AlB2-type titanium diboride | r2SCAN | magnetic moment 0.00 μB per atom
Y$_3$ZnN (101) (Pnma) | r2SCAN | surface energy 1.26 J/m²
double perovskite Sr$_2$ScSbO$_6$ (P2$_1$/c) | r2SCAN | bulk modulus 159 GPa
BaMgH$_4$ (010) (Cmcm) | r2SCAN | surface energy 0.30 J/m²
Fe$_3$Zn (Cmmm) | r2SCAN | bulk modulus 154 GPa
potassium dititanate (001) (C2/m) | r2SCAN | ionization energy 5.31 eV
rock-salt barium monoxide (Fm$\bar{3}$m) | r2SCANh | formation energy -2.76 eV per atom; vs measured: formation enthalpy -548 kJ/mol, or -2.84 eV/atom (298.15 K)
TaMnPt$_6$ (P4/mmm) | r2SCAN | bulk modulus 249 GPa
KYC8O8 (P4/mcc) | r2SCAN | volume 12.3 Å³ per atom; vs measured: volume 12.43 Å³/atom (diffraction)
Ti$_5$SnSb$_2$ (I4/mcm) | r2SCAN+DMFT at 600 K with a fixed double counting, paramagnetic | paramagnet's gap by DMFT 0.0 eV | mass enhancement by DMFT 1.25 | electronic heat capacity coefficient γ by DMFT, per formula unit 23.7 mJ/(mol K²) | largest instantaneous local moment along one axis by DMFT 1.65 μB | paramagnet's largest lasting local moment along one axis by DMFT 0.23 μB
PaSb2 (P4/nmm) | rev-vdW-DF2 | magnetic moment 0.00 μB per atom
BaCoTeO$_6$ (P312) | r2SCAN+U | magnetic moment 0.00 μB per atom
bismuth arsenide (R3m) | r2SCAN+rVV10 | bulk modulus 46 GPa
SrPbTi$_2$O$_6$ (Amm2) | r2SCAN | volume 12.4 Å³ per atom
calcium metavanadate (C2/m) | r2SCAN | volume 14.2 Å³ per atom
Sm$_2$Ru$_5$Ga$_9$ (103) (I4/mmm) | r2SCAN | work function 4.09 eV